## monoclinic BiBrS (P21/m)
DD-r2SCANH+SOC results
calculated min. direct gap: 2.345 eV
measured: BiBrS (Pnma): smallest direct gap = 2.03 eV (film, photothermal deflection spectroscopy)

## triclinic AlCdGaSe3Te (P1), with the lattice vectors of CdInAlSe3Te
GW (G₀W₀@r2SCAN) results
calculated min. direct gap: 2.719 eV

## tetragonal BrCsLi2Te (I4mm), with the lattice vectors of CsLi2TeCl
PBEsol results
calculated min. direct gap: 2.716 eV

## RbHS (Cmcm), at 3 GPa, started as Cmcm
DD-r2SCANH results
calculated min. direct gap: 5.997 eV

## monoclinic GeMgO3 (C2/m)
evGW@r2SCAN results
calculated min. direct gap: 6.483 eV
measured: GeMgO3 (Pbca): optical gap = 5.68 eV (polycrystal, 295 K, diffuse reflectance)

## monoclinic Ag2S3Sc2Se (C2), -2% equibiaxial strain in (001)
PBEsol0 results
calculated min. direct gap: 3.722 eV

## tetragonal CsLiS (P4/nmm)
PBE0 results
calculated min. direct gap: 4.253 eV

## Sc2Se3 (Pnma)
PBE0+SOC results
calculated min. direct gap: 1.496 eV
measured: Sc2Se3 (Fddd): band gap = 2.13 eV

## K2Li2SeTe (P4mm), +1.2% uniaxial strain along [110]
mBEEF results
calculated min. direct gap: 3.342 eV

## GaAl3P3As (Amm2)
N12-SX results
calculated min. direct gap: 2.212 eV

## monoclinic Ge3Se2Sn3Te4 (Cm), at a pressure of 1.5 GPa
rVV10 results
calculated min. direct gap: 0.439 eV

## trigonal F6KNaTi (P312)
r2SCAN+D3(BJ) results
calculated min. direct gap: 5.658 eV

## orthorhombic CuGaSeTe (I212121), +0.8% equibiaxial strain in (100)
HSE06 results
calculated min. direct gap: 1.167 eV
energy relative to the unstrained structure: 0.621 meV atom⁻¹
mean biaxial stress (tension positive): 0.595 GPa
measured: CuGaSeTe (I-42d): band gap = 1.4 eV (film, optical transmittance and reflectance)

## orthorhombic AlGa3P2Sb2 (Pmm2)
evGW@r2SCAN results
calculated min. direct gap: 1.136 eV

## cubic Be4OS3 (P-43m)
PBEsol results
calculated min. direct gap: 2.318 eV

## rhombohedral CdMg3O4 (R-3m)
LDA results
calculated min. direct gap: 2.521 eV

## trigonal SSe2Sr3 (P-3m1), uniaxial [1-100] strain of +0.5%
LAK results
calculated min. direct gap: 3.400 eV

## LiAlCl4 (I-4)
HSE06 results
calculated min. direct gap: 7.496 eV

## cubic CdCs2I6Sn (Fm-3m)
PBEsol results
calculated min. direct gap: 1.345 eV

## rhombohedral AgAlS2 (R-3m), +1% equibiaxial strain in (0001)
DD-RSH-CAM results
calculated min. direct gap: 3.432 eV
measured: unstrained AgAlS2 (I-42d): band gap = 3.13 eV (single crystal, room-temperature gap)

## chalcopyrite CdP2Si
r2SCAN0 results
calculated min. direct gap: 2.804 eV
measured: smallest direct gap = 2.65 eV (298 K)

## monoclinic Ga2O3, uniaxial [100] strain of -0.8%
PBE0 results
calculated min. direct gap: 4.853 eV
measured: unstrained Ga2O3 (β, C2/m): smallest direct gap = 4.9 eV (ARPES)

## rhombohedral C2GeSi (R3m), uniaxial [0001] strain of +0.5%
r²SCAN results
calculated min. direct gap: 2.357 eV

## monoclinic GeLi2Se4Th (P2/m)
HSE06 results
calculated min. direct gap: 1.906 eV